DFT results

DFT-PBE predicts that tausonite (SrTiO$_{3}$) (+2.4% biaxial strain in (001), no Poisson relaxation) (remark: without LO-TO splitting) has an ω$_{max}$(Γ) of 483 cm-1. Experimentally, unstrained SrTiO3 (cubic perovskite, Pm-3m) has a highest zone-centre phonon of 546 cm⁻¹ (earlier experimental reports).
SevenNet-0 (machine-learned potential) gives ScLuO$_{3}$ [P-3m1] (remark: without LO-TO splitting) an ω$_{max}$(Γ) of 575 cm-1.
MACE-MPA-0 (machine-learned potential) predicts that BiAl3O6 [Pm] (remark: without LO-TO splitting) has an ω$_{max}$(Γ) of 783 cm-1.
GFN1-xTB (tight binding) predicts that Pb$_{3}$HgSe$_{4}$ [R-3m] (remark: without LO-TO splitting) has an ω$_{max}$(Γ) of 201 cm-1.
PET-MAD-S 1.6 (machine-learned potential) predicts that ZnSiN$_{2}$ [P3m1] (+3% biaxial strain in (11-20), no Poisson relaxation) (remark: without LO-TO splitting) has an ω$_{max}$(Γ) of 970 cm-1.
DFT-PBEsol predicts that Pt$_{2}$LiIn [P4/mmm] (remark: without LO-TO splitting) has an ω$_{max}$(Γ) of 384 cm-1.
Tersoff (force field) gives SiGe [P3m1] (+2.4% equibiaxial strain in (0001)) (remark: without LO-TO splitting) an ω$_{max}$(Γ) of 473 cm-1. In the lab, Si0.5Ge0.5 (diamond-type random alloy, Fd-3m) shows a highest zone-centre phonon of 490 cm⁻¹ (film, 300 K, Raman scattering).
PBEsol+D3(BJ) gives MgZnSe$_{2}$ [P3m1] (+1.6% biaxial strain in (0001), no Poisson relaxation) (remark: without LO-TO splitting) an ω$_{max}$(Γ) of 300 cm-1.
MACE-MPA-0 (machine-learned potential) predicts that ScAlN$_{2}$ [P-6m2] (remark: without LO-TO splitting) has an ω$_{max}$(Γ) of 631 cm-1.
PET-OMat-S (machine-learned potential) predicts that Mg3P2 [P-3m1] (remark: without LO-TO splitting) has an ω$_{max}$(Γ) of 331 cm-1.
DFT-PBE gives TiO$_{2}$ [P3$_{2}$21] (remark: without LO-TO splitting) an ω$_{max}$(Γ) of 955 cm-1. Experimentally, TiO2 (rutile, P42/mnm) has a highest zone-centre phonon of 826 cm⁻¹ (Raman).
r2SCAN+D3(BJ) gives GaAlP$_{2}$ [R3m] (remark: without LO-TO splitting) an ω$_{max}$(Γ) of 470 cm-1.